Formula	Space group	System	measured	Functional	Remark	Result
tetragonal UOS	No. 129	point defect Br_S, substitution level 1/8	-	DFT-r2SCAN	doubtful: it includes the strain energy of another functional's geometry	substitution energy 0.38 eV
(1 1 0) tetragonal Ir₅Co₄ surface	No. 139	slab thickness = 11.0 Å	-	optB88-vdW	not the ground state	electronic density of states near the Fermi level (within about 0.2 eV) 1.770 states/eV per atom; degree of spin polarisation around EF -15.23 %; maximum spin magnetic moment on a single atom 1.539 μB
tetragonal UNi₂As₂	No. 129	-	-	DFT-HSE06	-	electronic density of states near the Fermi level (within about 0.2 eV) 0.311 states/eV per atom; degree of spin polarisation around EF 24.00 %; maximum spin magnetic moment on a single atom 2.069 μB
tetragonal SrCr₂P₂	No. 139	point defect La_Sr, substitution level 1/5	-	DFT-PBEsol	-	substitution energy -0.75 eV
(0 1 0) monoclinic InTaO₃ surface	No. 12	slab thickness = 8.3 Å	-	DFT-PBEsol	-	EA 2.99 eV
tetragonal Sc₂FeS₄	No. 141	point defect Va_Sc[0], 28-site supercell	-	DFT-HSE06	doubtful: the run may have ended in a false, metastable or unconverged electronic or spin state	electronic density of states near the Fermi level (within about 0.4 eV) 0.090 states/eV per atom; degree of spin polarisation around EF -96.66 %; maximum spin magnetic moment on a single atom 3.851 μB
hexagonal HfZr₂N₃	No. 187	point defect Zr_Hf[0], 48-site supercell	-	r²SCAN+SOC	-	electronic density of states near the Fermi level (within about 0.4 eV) 0.236 states/eV per atom
ilmenite-type ZnSnO3	R-3	V substituting for Zn, 12.5% V	undoped ZnSnO3 (R-3): band gap 3.7 eV (powder, optical absorption)	r²SCAN+D3(BJ)	-	theoretical largest energy gap near the Fermi level 2.298 eV; theoretical energy of the lowest unoccupied state relative to the highest occupied state 0.000 eV
(101̄0) hexagonal Sc₆PtSe₂ surface	No. 189	slab thickness = 6.5 Å	-	MS-B86bl	-	electronic density of states near the Fermi level (within about 0.2 eV) 1.211 states/eV per atom
monoclinic B₆As₅Sb	No. 6	-	-	DFT-r2SCAN	-	a 5.963 angstrom; unit cell dimension b 3.439 angstrom; unit-cell parameter c 8.426 angstrom
(1 0 0) tetragonal Zr₄N₃ surface	No. 139	slab thickness = 11.4 Å	-	DFT (LDA)	-	work function φ 2.65 eV
rhombohedral K₂PbHgCl₆	No. 146	point defect Sr_K (site 2 of 2), substitution level 1/6	-	DFT-PBEsol	-	substitution energy -1.54 eV
Ra2TeF2	I4/mmm	As substituting for Te, 1 in 5	-	DFT-PBEsol	doubtful: the cell's symmetry or starting geometry may have kept it from a lower structure	substitution energy 2.54 eV
tetragonal BaPt₂Al₂	No. 129	-	-	r²SCAN+SOC	-	electronic density of states near the Fermi level (within about 0.2 eV) 0.559 states/eV per atom
(101̄1) trigonal SrMg₂As₂ surface	No. 164	slab thickness = 10.1 Å	-	DFT (LDA)	-	VBM depth below vacuum 3.83 eV
HfMo2N3	P6322	neutral Mo vacancy (site 2 of 2), 36-atom cell	-	r²SCAN+D3(BJ)	-	electronic density of states near the Fermi level (within about 0.4 eV) 0.371 states/eV per atom
orthorhombic Ti₈FeCo₇	No. 65	intermediate pair	-	SevenNet-0 (machine-learned potential)	-	energy of the pair relative to the two isolated defects 0.019 eV
hexagonal Y₂LuScO₆	No. 187	point defect N_O (next to 3 Lu), substitution level 1/18	-	GAM	doubtful: it includes the strain energy of another functional's geometry	substitution energy 5.41 eV
Fe4Ir7Ni	P-3m1	Zn substituting for Fe (site 2 of 2), 6.25% Zn	-	DFT-PBEsol	-	electronic density of states near the Fermi level (within about 0.4 eV) 1.127 states/eV per atom; degree of spin polarisation around EF 4.66 %; total spin moment ms of the cell 34.25 μB; maximum spin magnetic moment on a single atom 2.414 μB
tetragonal CsK₄CuO₂Se	No. 123	point defect F_O, substitution level 1/8	-	HSE06+SOC	-	theoretical largest energy gap near the Fermi level 1.764 eV; total spin moment ms of the cell 0.998 μB; maximum spin magnetic moment on a single atom 0.118 μB; max. abs. orbital moment on a single atom 0.000 μB
(1 0 0) monoclinic Co₄PtNi₈ surface	No. 12	slab thickness = 7.8 Å	-	SevenNet-0 (machine-learned potential)	-	surface energy per unit area 2.36 J m⁻²
(1 1 0) cubic NbVMo₂ surface	No. 225	slab thickness = 4.4 Å	-	DFT-r2SCAN	-	work function φ 4.41 eV
macedonite (PbTiO₃)	-	point defect Te_Pb, substitution level 1/8	-	DFT-PBEsol	doubtful: the moment doesn't fit the electron count, so bands are partly filled on this k-mesh	total spin moment ms of the cell 1.456 μB; maximum spin magnetic moment on a single atom 0.126 μB
tetragonal Sc₅InAl₂	No. 140	point defect Lu_Sc (6-fold site), substitution level 1/20	-	DFT-HSE06	-	electronic density of states near the Fermi level (within about 0.4 eV) 0.637 states/eV per atom